hexagonal-diamond germanium(10-11) surface, 10.7 Å film, hydrogen-capped by PW91 → calculated minimum vertical band gap 0.628 eV
rhombohedral lanthanum aluminate(11-20) surface, 5.4 Å film by r²SCAN → calculated minimum vertical band gap 4.240 eV; vs experiment: bulk LaAlO3 (R-3c): band gap = 5.6 eV (single crystal, optical measurement)
ordered Ga0.5Al0.5N(110) surface in P4/mmm, 10.3 Å film by PBE0@PBE → calculated minimum vertical band gap 3.289 eV
GeBiSbTe4 in R3m, sheet, 2 layers by r2SCAN+rVV10 (remark: doubtful: the gap is so narrow that the bands may be crossed or inverted) → calculated minimum vertical band gap 0.074 eV; vs experiment: bulk GeBiSbTe4 (trigonal, R-3m): band gap = 0.2 eV
sodium tetrathiostannate (Na4SnS4) in P-42_1c, (001) face, 14.0 Å film by PBE → calculated minimum vertical band gap 2.032 eV
YAl3N4 in P3m1, (11-20) surface, 4.9 Å film by PBE → calculated minimum vertical band gap 1.580 eV
clausthalite (lead selenide), (110) face, 13.1 Å film by PBEsol → calculated minimum vertical band gap 0.917 eV; vs experiment: bulk PbSe (rocksalt, Fm-3m): smallest direct gap = 0.29 eV (300 K, direct)
Si2GeN4 in P2_1/m by PBE → calculated minimum vertical band gap 4.036 eV
tetragonal rutile tin dioxide(001) surface, 8.1 Å film by r²SCAN → calculated minimum vertical band gap 0.836 eV; vs experiment: SnO2 (P42/mnm): band gap = 3.6 eV (n-type)
Bi5SbTe9 in Cm, sheet, 1 layer by HSE06@PBE → calculated minimum vertical band gap 1.628 eV
alumina (Al2O3) in R3m, (11-20) face, 9.0 Å film by HSE06 → calculated minimum vertical band gap 5.220 eV; vs experiment: bulk Al2O3 (sapphire, R-3c): band gap = 9.0 eV (300 K)
antifluorite lithium sulfide by HSE03 → calculated minimum vertical band gap 5.043 eV